1. orthorhombic CuNb₃ (space group Cmmm, no. 65): r²SCAN+rVV10 average volume per atom 16.3 Å³ per atom
2. La3Y2ScO9 (space group P3m1): PBEsol average volume per atom 14.2 Å³ per atom
3. CuAu-ordered CuGaS₂ (space group P4̄m2, no. 115): r2SCAN average volume per atom 18.6 Å³ per atom [expt.: CuGaS2 (I-42d): volume 18.75 Å³/atom (diffraction)]
4. pyrite-type N₂Si, biaxial ε∥ = +1.2%, (001) plane: PET-OMAD-S+D3(BJ) (machine-learned potential) average volume per atom 7.4 Å³ per atom
5. monoclinic AgO₅Te₂ (space group C2/c, no. 15), biaxial ε∥ = +0.8%, (001) plane: r²SCAN+D3(BJ) average volume per atom 15.0 Å³ per atom
6. Pb3SnSe4 (space group Cmmm): GFN1-xTB (tight binding) average volume per atom 25.0 Å³ per atom
7. tetragonal Cl₅Cs₂In (space group P4/mmm, no. 123): PBEsol average volume per atom 34.8 Å³ per atom
8. Co3Ni2Cu2 (space group R3m), at 6 GPa: PET-OMat-S (machine-learned potential) average volume per atom 10.7 Å³ per atom
9. orthorhombic Cu₅W (space group Amm2, no. 38), biaxial ε∥ = -1.5%, (100) plane: PET-OMat-S (machine-learned potential) average volume per atom 12.5 Å³ per atom
10. tetragonal N₃Ti₂Zr (space group I4/mmm, no. 139): r2SCAN average volume per atom 10.5 Å³ per atom
11. monoclinic MnSb₄Se₇ (space group C2/m, no. 12), FM configuration: LDA+U average volume per atom 25.0 Å³ per atom
12. tetragonal CdNRhSr₂ (space group P4/mmm, no. 123): vdW-DF-cx average volume per atom 22.1 Å³ per atom
13. trigonal Ag₃Pt₆Ru (space group P3m1, no. 156): MACE-MPA-0 (machine-learned potential) average volume per atom 16.0 Å³ per atom
14. rhombohedral BiCuSn (space group R3̄m, no. 166): HSE06+D3(BJ) average volume per atom 23.0 Å³ per atom
15. orthorhombic Cu₂NiSn₃ (space group Cmmm, no. 65): r2SCAN average volume per atom 18.2 Å³ per atom
16. tetragonal CoIrLu₂ (space group P4/mmm, no. 123), pressure: 2.5 GPa: PBEsol average volume per atom 17.2 Å³ per atom
17. CsTlNaYCl6 (space group F-43m): optB88-vdW average volume per atom 30.0 Å³ per atom
18. monoclinic GeHgTe (space group C2/m, no. 12), pressure: 1 GPa: PBEsol average volume per atom 27.7 Å³ per atom
19. tetragonal O₂W (space group I4₁/amd, no. 141): PBEsol average volume per atom 10.7 Å³ per atom [expt.: O2W (P21/c): volume 11.09 Å³/atom (diffraction)]
20. La2Zn5Ga3 (space group P-4m2): r²SCAN+SOC average volume per atom 19.5 Å³ per atom
21. cubic Cr₆InSi (space group Pm3̄, no. 200), biaxial ε∥ = -2%, (001) plane: PET-OMat-S (machine-learned potential) average volume per atom 12.4 Å³ per atom
22. tetragonal AgMg₂SiSr (space group I4mm, no. 107): r2SCAN average volume per atom 23.5 Å³ per atom
23. tetragonal ordered Cd₀.₅Hg₀.₅Se (space group P4/mmm, no. 123), pressure: 1 GPa: PET-MAD-S 1.6 (machine-learned potential) average volume per atom 23.2 Å³ per atom
24. YSc2In2N5 (space group R3m), +2.25% uniaxial strain along [0001]: PBEsol average volume per atom 12.5 Å³ per atom
25. monoclinic Pb₄Se₃Te₂Zn (space group Cm, no. 8): HSE06 average volume per atom 30.5 Å³ per atom
26. Ag7Cu (space group Fmmm): PET-OMat-S (machine-learned potential) average volume per atom 17.1 Å³ per atom
27. hexagonal Al₃Cu₂RhSc₃ (space group P6̄2m, no. 189): MACE-MPA-0 (machine-learned potential) (remark: doubtful: it relaxed to a cell whose proportions differ from the given one's by over 8%) average volume per atom 17.2 Å³ per atom
28. CdBe3S3Se (space group Pmm2): LDA average volume per atom 16.7 Å³ per atom
29. tetragonal N₅Sc₄Zr (space group I4/m, no. 87), biaxial ε∥ = -0.5%, (100) plane: HSE06 average volume per atom 11.3 Å³ per atom
30. VB3 (space group R-3m): r2SCAN average volume per atom 7.8 Å³ per atom
31. orthorhombic Ga₂LuNi (space group Cmcm, no. 63): r2SCAN average volume per atom 16.3 Å³ per atom
32. orthorhombic HfNV₂ (space group Cmmm, no. 65): PBEsol average volume per atom 12.8 Å³ per atom